{"formula": "C7H8N4S", "sg": "P21", "case": "P = 2 GPa", "xc": "SevenNet-0+D3(BJ) (machine-learned potential)", "mean atomic volume [Å³/atom]": 9, "experiment": "C7H8N4S (P21) at ambient pressure: volume = 10.49 Å³/atom (296 K, diffraction)"}
{"formula": "InAu3O6", "sg": "P-1", "xc": "DD-PBE0", "calculated electronic band gap [eV]": 2.1}
{"formula": "Ti4CoAu8Al3", "sg": "P4/mmm", "case": "P = 8 GPa", "xc": "optB86b-vdW", "calculated electronic band gap [eV]": 0.0}
{"formula": "C3H6S", "sg": "P21/c", "xc": "DD-r²SCANH", "calculated electronic band gap [eV]": 4.6}
{"formula": "Ge3AsO4F3", "sg": "R3", "case": "P = 8 GPa", "xc": "DFT (r2SCAN)", "average electron effective mass [m_e]": 0.77}
{"formula": "C16H20S2", "sg": "P-1", "case": "P = 1 GPa", "xc": "HSE06+D3(BJ)", "calculated min. direct gap [eV]": 3.290}
{"formula": "ZnO", "case": "+2.4% (10-10) biaxial strain, out-of-plane dimension fixed", "xc": "DFT (r2SCAN)", "calculated min. direct gap [eV]": 1.104, "experiment": "unstrained ZnO (P63mc): band gap = 3.44 eV (0 K)"}
{"formula": "C4H7BrINTe2", "sg": "Cc", "xc": "DFT-PBEsol", "harmonic average of the effective mass of holes over crystal directions [m_e]": 2.260}